First-principles data

We ran DFT-PBE on CuZnH3 (Pm-3m) and found that its lattice constant a is 3.525 Å, its density is 5.003 g/cm³, its mean distance to the nearest neighbour is 1.909 Å, its shortest distance from Zn to its first shell of neighbours is 1.762 Å and its longest distance from Zn to its first shell of neighbours is 1.762 Å.

We ran SevenNet-l3i5 (machine-learned potential) on SnGe2Se3 (I4/mmm) and found that its volume is 25 Å³ per atom.

We ran DFT-PBEsol on CsLiTe2 (P6_3/mmc) (at 1.5 gigapascals) and found that its lattice constant a is 4.672 Å, its lattice constant c is 15.01 Å, its density is 4.624 g/cm³, its mean distance to the nearest neighbour is 3.024 Å and its mean distance from the Cs site to its 6 nearest neighbours is 3.600 Å.

When Ga2AlSb3 (P3m1) is calculated with PBE+SOC (remark: doubtful: it includes the strain energy of another functional's geometry), the formation energy is -0.2 eV per atom.

We ran DFT-PBE on zincite (ZnO) (at 10 gigapascals) and found that its lattice constant a is 3.216 Å, its lattice constant c is 5.185 Å, its density is 5.819 g/cm³, its mean distance to the nearest neighbour is 1.959 Å, its shortest distance from Zn to its first shell of neighbours is 1.959 Å and its longest distance from Zn to its first shell of neighbours is 1.967 Å. Experimentally, ZnO (P63mc) at ambient pressure has a density of 5.61 g/cm³ (bulk). Experimentally, ZnO (wurtzite, P63mc) at ambient pressure has a = 3.25 Å (bulk).

We ran DFT-r2SCAN on K5NaTe3 (P-62m) and found that its electron effective mass is 0.28 electron masses.

We ran DFT (LDA) on 2H-WSe2 (P6_3/mmc) (remark: without LO-TO splitting) and found that its highest zone-center phonon is 311 cm⁻¹. Measurements on it find a highest zone-centre phonon of 310 cm⁻¹ (resonant Raman scattering).

When TaVN2 (Pmm2) (-3% [100] uniaxial strain, lateral dimensions fixed) is calculated with revPBE, the density of states within about 0.2 eV of the Fermi level is 0.112 states/eV per atom, the energy relative to the unstrained cell is 24.19 meV/atom and the uniaxial stress, positive in tension is -26.29 GPa.

When LaTiNO2 (I2_12_12_1) is calculated with SCAN, the theoretical smallest direct gap is 1.675 eV.

When Ce2GdO3 (P-3m1) is calculated with DFT-PBEsol, the lowest optical phonon at the zone centre (negative if imaginary) is 105.5 cm⁻¹.

We ran DFT-PBEsol on Li2MnCoP2 (P-4m2) ((001) plane strained biaxially by +1%) and found that its volume is 13 Å³ per atom.

When B2 RuTa (Pm-3m) is calculated with DFT-PBEsol (remark: doubtful: the cell is unstable against strain in DFT), the elastic constant C11 is 142.3 GPa, the elastic constant C12 is 339.9 GPa and the elastic constant C44 is 93.70 GPa.

When Ge3Sn3N8 (R3) is calculated with PW91, the theoretical band gap is 0.4 eV.

We ran DFT-PBEsol on a nanosheet of WMoSe4 and found that its lattice constant a is 3.271 Å, its lattice constant b is 5.667 Å, its mean distance to the nearest neighbour is 2.520 Å, its height between the outermost atoms is 3.339 Å, its shortest distance from W to its first shell of neighbours is 2.519 Å and its longest distance from W to its first shell of neighbours is 2.524 Å.

We ran DFT-r2SCAN on Ta3W2Ru5 (P2/m) (at 16 gigapascals) and found that its density of states within about 0.2 eV of the Fermi level is 0.547 states/eV per atom.

We ran PBE+D3(BJ) on Al4TeSeS2 (P3m1) ((0001) plane strained biaxially by +0.5%) and found that its lowest optical phonon at the zone centre (negative if imaginary) is 25.13 cm⁻¹.